1. silicon carbide (#187), neutral Si antisite on the C site (site 1 of 2), 36-atom supercell: HSE06@PBE calculated widest gap near the Fermi level 1.562 eV, calculated gap between filled and empty levels 1.562 eV; vs observed: undoped SiC (8-layer polytype, P63mc): band gap 2.8 eV (optical)
2. NiAs2O4 (#135), neutral As vacancy, 28-atom supercell: hybrid DFT (HSE06) calculated widest gap near the Fermi level 1.113 eV, calculated gap between filled and empty levels 1.111 eV, net spin moment of the cell 7 μB, largest spin moment on one atom 1.725 μB
3. α-GeTe (R3m), neutral Te vacancy, under +1% of biaxial strain in the (0001) plane, 32-atom cell: LAK calculated widest gap near the Fermi level 0.209 eV, calculated gap between filled and empty levels 0.209 eV; vs observed: undoped GeTe (R3m): optical gap 0.8 eV (crystalline, approximate absorption edge, probably Burstein-shifted above the true gap)
4. zirconium diselenide, P substituting for Se in a sheet, P doping level: 12.5%: DFT (r2SCAN) calculated widest gap near the Fermi level 0.433 eV, calculated gap between filled and empty levels 0.000 eV